SnTe in Cmcm / rev-vdW-DF2 / volume 32 Å3/atom; vs experimental value: SnTe (Fm-3m): volume = 31.45 Å³/atom (diffraction)
Li2Zn2InSb in R3m / LDA / volume 19 Å3/atom
HfNbN<sub>2</sub> in P4/mmm / r²SCAN / volume 11 Å3/atom
Ge7C in Cm / GFN1-xTB (tight binding) / volume 21 Å3/atom
SnGe<sub>2</sub>Se<sub>3</sub> in C2/m / PET-OMat-S (machine-learned potential) / volume 24 Å3/atom
Ba1 Hf1 O9 Si3 in P-6c2 / GGA-PBEsol / volume 14 Å3/atom; vs experimental value: volume = 14.20 Å³/atom (diffraction)
InSb in P63/mmc / GGA-PBE / volume 29 Å3/atom; vs experimental value: InSb (F-43m): volume = 33.98 Å³/atom (diffraction)
CoSe in P63/mmc, at 2 GPa / GGA-PBE / volume 14 Å3/atom; vs experimental value: CoSe (P63/mmc) at ambient pressure: volume = 15.12 Å³/atom (diffraction)
Mg2SnSiO6 in R3, +1.5% uniaxial strain along [0001] / GGA-PBEsol / volume 10 Å3/atom
Zr<sub>2</sub>Ir in I4/mcm, +0.5% biaxial strain in the (001) plane / GGA-PBEsol / volume 20 Å3/atom
FeSi-type OsSi in P2<sub>1</sub>3 / LDA / volume 13 Å3/atom; vs experimental value: volume = 13.22 Å³/atom (diffraction)
Sr<sub>2</sub>AlTaO<sub>6</sub> in P4/mmm / PET-MAD-S 1.6 (machine-learned potential) / volume 12 Å3/atom
rhombohedral Ni3Se2 in R32 / r2SCAN+rVV10 / volume 15 Å3/atom; vs experimental value: volume = 15.21 Å³/atom (diffraction)
C15 KBi<sub>2</sub> / SevenNet-0 (machine-learned potential) / volume 37 Å3/atom
wurtzite AlAs / PBEsol+D3(BJ) / volume 22 Å3/atom; vs experimental value: AlAs (F-43m): volume = 22.67 Å³/atom (diffraction)
Sr<sub>5</sub>Cr<sub>5</sub>O<sub>14</sub> in P-3m1 / PBE+U / volume 14 Å3/atom
HfMn<sub>3</sub>Fe<sub>3</sub>SiGe<sub>5</sub> in P2 / GGA-PBEsol / volume 13 Å3/atom
PbMg<sub>3</sub>Se<sub>2</sub>Te<sub>2</sub> in Pm / GGA-PBE / volume 33 Å3/atom
ReSTe in P3m1 / PBE+D3(BJ) / volume 20 Å3/atom; vs experimental value: ReSTe (F-43m): volume = 21.11 Å³/atom (296 K, diffraction)
LiMnO<sub>2</sub> in P2/c / SevenNet-0 (machine-learned potential) / volume 10 Å3/atom; vs experimental value: LiMnO2 (Pmmn): volume = 9.17 Å³/atom (diffraction)
In<sub>3</sub>B<sub>3</sub>P<sub>5</sub>As in P3m1, +1% uniaxial strain along [0001] / GGA-PBE / volume 19 Å3/atom
tetragonal PbTiO<sub>3</sub>, -1% biaxial strain in the (001) plane / GGA-PBEsol / volume 13 Å3/atom; vs experimental value: unstrained PbTiO3 (P4mm): volume = 12.68 Å³/atom (298 K, diffraction)
In<sub>2</sub>AlAsSb<sub>2</sub> in P3m1 / GGA-PBE / volume 32 Å3/atom
zinc-blende AlP / GFN1-xTB (tight binding) / volume 22 Å3/atom